DFT results

| crystal | symmetry | case | method | remark | result | experimental value |
|---|---|---|---|---|---|---|
| MgIn intermetallic | R-3m, #166 | - | PBEsol | - | V/N 23.0 Å³/atom | MgIn (P4/mmm): volume = 23.03 Å³/atom (diffraction) |
| Al₂NP | R3m, #160 | neutral P vacancy, 28 atoms/cell | PBEsol | - | total spin magnetic moment of the cell 0.926 Bohr magnetons; maximum site-projected spin moment 0.111 Bohr magnetons | - |
| TaNO | C2/m | - | PBE | - | average bond length from Ta to its 6 closest atoms 2.072 Å | - |
| (0001) ilmenite-type ZnTiO₃ surface | - | 9.2-Å-thick slab | LDA | doubtful: it includes the strain energy of another functional's geometry | surface energy σ 0.98 J m⁻² | - |